How well do first-principles methods describe MnSnF6 (R-3)?

Volume: lab: 14.93 Å³/atom (diffraction) | calculated: r2SCAN+U+rVV10 13.55 Å³/atom; HSE 16.19 Å³/atom; GGA-PBE 16.31 Å³/atom; r2SCAN+rVV10 13.52 Å³/atom; r²SCAN 14.44 Å³/atom; r2SCAN+U 14.46 Å³/atom
Density: lab: 3.99 g/cm³ (LiSbF6 type, from X-ray cell); 3.98 g/cm³ (LiSbF6 type, pycnometry) | calculated: r2SCAN+U+rVV10 4.41 g/cm³; GGA-PBE 3.66 g/cm³; r2SCAN+U 4.13 g/cm³; r²SCAN 4.13 g/cm³; r2SCAN+rVV10 4.42 g/cm³; HSE 3.69 g/cm³